According to hybrid DFT (HSE06), β-ZrBaF6 has a lattice parameter along the a axis of 7.670 Å, a unit-cell edge length b of 11.38 Å, a unit cell dimension c of 5.552 Å, a crystal density of 4.694 g cm⁻³, an average distance from each atom to its closest neighbor of 2.155 Å and a minimum first-shell coordination distance d_min of Zr of 2.029 Å. Experiment gives it a = 7.681, b = 11.357, c = 5.511 Å (293 K, X-ray diffraction, on the paper's own axes).
At the hybrid DFT (HSE06) level, MgBe3SeTe3 [No. 160] shows a lattice parameter along the a axis of 4.013 Å, a unit cell dimension c of 40.37 Å, a crystal density of 4.540 g cm⁻³, an average distance from each atom to its closest neighbor of 2.405 Å, a minimum first-shell coordination distance d_min of Mg of 2.667 Å and a largest Mg–ligand distance in the first coordination shell of 2.788 Å.
According to DFT (r2SCAN), Mg2HfO4 [C2/m] (-0.75% biaxial strain in the (100) plane) has a lattice parameter along the a axis of 11.05 Å, a unit-cell edge length b of 3.277 Å, a unit cell dimension c of 5.095 Å, a crystal density of 5.459 g cm⁻³, an average distance from each atom to its closest neighbor of 1.971 Å and a minimum first-shell coordination distance d_min of Mg of 1.946 Å.
According to DFT (r2SCAN), CdSnZn2Te4 [C2/m] (+1% biaxial strain in the (010) plane) has a lattice parameter along the a axis of 14.21 Å, a unit-cell edge length b of 4.182 Å, a unit cell dimension c of 7.333 Å, a crystal density of 6.752 g cm⁻³, an average distance from each atom to its closest neighbor of 2.926 Å and a minimum first-shell coordination distance d_min of Sn of 3.104 Å.